DFT results

With r²SCAN+SOC, we obtain for CuIn2NiRh4 (P4/mmm, tetragonal) an orbital moment per Rh atom (M ∥ c) of 0.025 Bohr magnetons, a Ni orbital moment for magnetization along [110] of 0.094 Bohr magnetons and a Rh orbital moment for magnetization along [110] of 0.028 Bohr magnetons.
Calculations on Ca3Au2Pb3 (P-62m) with r²SCAN yield a magnitude of e²qQ/h at the Au site of 429 MHz, a maximum gold nuclear quadrupole resonance (NQR) frequency of 214 MHz and an electric field gradient asymmetry η at the lead nucleus of 0.12.
With r²SCAN, we obtain for the 197Au Mössbauer spectrum of AuGdSe2 (P-421m, tetragonal) a ΔE_Q(Au) of 1.09 mm/s, an electric field gradient (EFG) V_zz at gold nuclei of 10.3 ×10²¹ V/m² and an electric field gradient asymmetry η at the gold nucleus of 0.00.
With r²SCAN, we obtain for Ga2MgSr2 (P4/mbm, tetragonal) an electronic density of states at the Fermi level N(E_F) of 0.73 per eV per atom and a band-structure Sommerfeld coefficient γ_band of 8.65 mJ/(mol K²).
Calculations on BaSrVS4 (P21/m) with r²SCAN yield a T_C of 40 K, a mean-field transition temperature T_MF of 53 K, a Curie–Weiss temperature of 53 K, a magnon band width of 44 meV, a spin-wave stiffness coefficient of 162 meV Å² and an exchange stiffness A of 0.36 pJ/m.
Calculations on chromium(III) sulfate (R-3, rhombohedral) (at a temperature of 600 K) with r²SCAN+U yield a 50% quantile of the κ_L-weighted phonon frequency distribution for a 100 nm grain size of 76 cm-1 and a 90% quantile of the κ_L-weighted phonon frequency distribution for a 100 nm grain size of 274 cm-1.
With r²SCAN+SOC, we obtain for Ag3F8P (C222, orthorhombic) (remark: The holes are so heavy that they may hop rather than move in bands, which the calculation assumes) an intrinsic conductivity normalised by the relaxation time τ at 900 K of 0.00018 ×10¹⁸ per Ω m s.
Calculations on Cl6Hg2RbU (P-3m1, trigonal) with r²SCAN+rVV10 yield a magnitude of e²qQ/h at the Hg site of 20.3 MHz and a maximum mercury nuclear quadrupole resonance (NQR) frequency of 10.1 MHz.
Calculations on the 193Ir Mössbauer spectrum of IrNbTi4 (C2/m, monoclinic) with r²SCAN yield a ΔE_Q(Ir) of 1.09 mm/s, an electric field gradient (EFG) V_zz at iridium nuclei of 6.24 ×10²¹ V/m² and an electric field gradient asymmetry η at the iridium nucleus of 0.91.
With r²SCAN+rVV10, we obtain for ZrNI on Bi2Te2Se an interface dipole barrier of -0.078 eV.
With r²SCAN, we obtain for Co5Mn (P-62m, hexagonal) (remark: has imaginary modes; without LO-TO splitting) a maximum zone-center phonon frequency (no LO-TO splitting) of 274 cm-1.
With r²SCAN+SOC, we obtain for VFeRhIr (I-4m2) an orbital moment per Fe atom (M ∥ c) of 0.064 Bohr magnetons, a V orbital moment for magnetization along [110] of -0.005 Bohr magnetons and a Fe orbital moment for magnetization along [110] of 0.060 Bohr magnetons.
Calculations on a Gd-for-Cd substitution in AgCdCuSe4Sn (I-4, tetragonal) (in the growth regime where the defect forms most readily) with r²SCAN+rVV10 with HSE06 band edges yield an energy of defect formation with the Fermi level at the gap centre of 1.23 eV.
Calculations on antisite W on the S sublattice in 3R-tungsten disulfide (site 3a: 0 0 0.42) with HSE (remark: further charges may be stable) yield a trap level E_t − E_v (1+/0) of 0.42 eV and a trap depth E_c − E_t (1+/0) of 1.18 eV.
Calculations on Au4Sn12Sr (Im-3, cubic) with r²SCAN yield an electric field gradient (EFG) V_zz at gold nuclei of 7.93 ×10²¹ V/m², an electric field gradient asymmetry η at the gold nucleus of 0.00, a magnitude of e²qQ/h at the Au site of 105 MHz and a maximum gold nuclear quadrupole resonance (NQR) frequency of 52.5 MHz.
Calculations on α-germanium telluride with r²SCANh yield a polycrystalline shear modulus G of 23.7 GPa, an orientation-averaged Young's modulus of 56.8 GPa, an aggregate Poisson's ratio of 0.200, an elastic stiffness constant C11 of 91.8 GPa, an elastic stiffness constant C12 of 20.7 GPa and an elastic stiffness constant C13 of 18.4 GPa. Experimentally, it has a shear modulus of 23.4 GPa (ultrasonic pulse-echo time of flight), a Young's modulus of 50.9 GPa (resonant ultrasound spectroscopy at room temperature) and a Poisson's ratio of 0.27 (resonant ultrasound spectroscopy at room temperature).
With r²SCAN+SOC, we obtain for Ge2PtY (Immm, orthorhombic) (remark: The undoped crystal's own electrons and holes change the coefficient by 10 μV/K or more up to 10²¹ per cm³ at 300 K, up to 10²¹ at 600 K and up to 10²¹ at 900 K, and the second set's often at heavier doping and lower temperature too. Those values hang on the overlap, and on giving electrons and holes the same relaxation time. HSE06 gives these bands no gap) an intrinsic S at 300 K of 2 μV K⁻¹.
Calculations on Mg vacancy in diopside (CaMgSi2O6) (C2/c) with HSE (remark: further charges may be stable) yield a trap level E_t − E_v (2+/0) of 0.99 eV, a trap depth E_c − E_t (2+/0) of 6.02 eV, a trap level E_t − E_v (0/2−) of 1.64 eV and a trap depth E_c − E_t (0/2−) of 5.37 eV.
With r²SCAN+SOC, we obtain for electrons in rhombohedral antimony telluride (remark: The undoped crystal's own electrons and holes change the coefficient by 10 μV/K or more up to 10¹⁸ per cm³ at 300 K, up to 10¹⁹ at 600 K and up to 10²⁰ at 900 K, and the second set's often at heavier doping and lower temperature too. Those values, of which some even have their sign reversed, hang on the gap, and on giving electrons and holes the same relaxation time. r2SCAN usually makes a gap too narrow. HSE06 gives these bands a gap of 0.04 eV) a thermoelectric power (TEP) at 900 K with doping of 1e+19 per cubic centimetre of -8 μV K⁻¹.
With r²SCAN+rVV10, we obtain for As8Te3 (R-3m, rhombohedral) an energy of the lowest-lying plasmon of 18.45 eV and an energy width ΔE of the hyperbolic window of 0.00 eV.
With r²SCAN+SOC, we obtain for CoCuNbRh (F-43m, cubic) an orbital moment per Rh atom (M ∥ c) of 0.021 Bohr magnetons and a Rh orbital magnetic moment (spin quantization axis along a) of 0.017 Bohr magnetons.
Calculations on C8H11N5 (P-1, triclinic) with r²SCAN+rVV10 yield a mean net atomic charge of H from Bader analysis of 0.10 e.
With r²SCAN+SOC, we obtain for La3Y2Co2 (C2/m) an Y orbital magnetic moment (spin quantization axis along [0.29 0 1]) of -0.009 Bohr magnetons, a Co orbital magnetic moment (spin quantization axis along [0.29 0 1]) of 0.062 Bohr magnetons and an Y orbital magnetic moment (spin quantization axis along b) of -0.008 Bohr magnetons.
With r²SCAN+U, we obtain for Au2NiO6Tl (C2/c, monoclinic) an electric field gradient asymmetry η at the nickel nucleus of 0.16.
With r²SCAN+rVV10 with HSE06 band edges, we obtain for the Pb2ZrTiO6(100) [perovskite (110)]/Bi2S3(100) heterojunction (remark: this method missed its lab check) a band offset CBM(Pb2ZrTiO6) − CBM(Bi2S3) of 0.83 eV.
With r²SCAN, we obtain for Ba2CaZn2 (P4/mbm, tetragonal) a ħω_p of 2.33 eV, an RMS Fermi velocity of 3.30 ×10⁵ m/s, a ρ·λ of 32.6 ×10⁻¹⁶ Ω m², a minimum plasma frequency of 2.24 eV, a maximum plasma energy ħω_p of 2.49 eV and a ρλ product along the best axis of 29.8 ×10⁻¹⁶ Ω m².
With r²SCAN+rVV10 and r²SCAN, we obtain for InScSe3 (Cmc21, orthorhombic) a hole effective mass including the polaron correction of 0.96 m0.
With HSE, we obtain for a Ru-for-Hf substitution in non-crystalline Hf–Si–N–O (18.2 at.% Hf, 18.2 at.% Si, 18.2 at.% N and 45.5 at.% O) (remark: this method failed its lab check in oxides; a learned potential made the glass) a standard deviation of the thermodynamic transition level ε(+1/0) with respect to the VBM, over sites of 0.27 eV, a standard deviation of the thermodynamic transition level ε(0/-1) with respect to the VBM, over sites of 0.23 eV and a standard deviation of the thermodynamic transition level ε(-1/-2) with respect to the VBM, over sites of 0.18 eV.
With r²SCAN, we obtain for lithium carbide (Immm, orthorhombic) (at a temperature of 300 K) a median heat-carrier MFP of 11 nm and a median heat-carrier lifetime of 2.0 ps.
With r²SCAN+SOC, we obtain for MnNb2Si3 (P63/mmc, hexagonal) an orbital moment per Nb atom (M ∥ c) of -0.011 Bohr magnetons, an orbital moment per Mn atom (M ∥ c) of 0.037 Bohr magnetons, a Nb orbital magnetic moment (spin quantization axis along a) of -0.001 Bohr magnetons and a Mn orbital magnetic moment (spin quantization axis along a) of 0.016 Bohr magnetons.
Calculations on FeGa2Ni (P4/mmm, tetragonal) with r²SCAN+SOC yield an orbital moment per Fe atom (M ∥ c) of 0.052 Bohr magnetons and a Fe orbital magnetic moment (spin quantization axis along a) of 0.064 Bohr magnetons.
With r²SCAN+U, we obtain for MgO3V (P-1, triclinic) a hole effective mass along a direction 26° from [10−1] of 5.6 m0, a m_h* (20° from b) of 7.9 m0 and a hole effective mass along a direction 12° from [1−11] of 24 m0.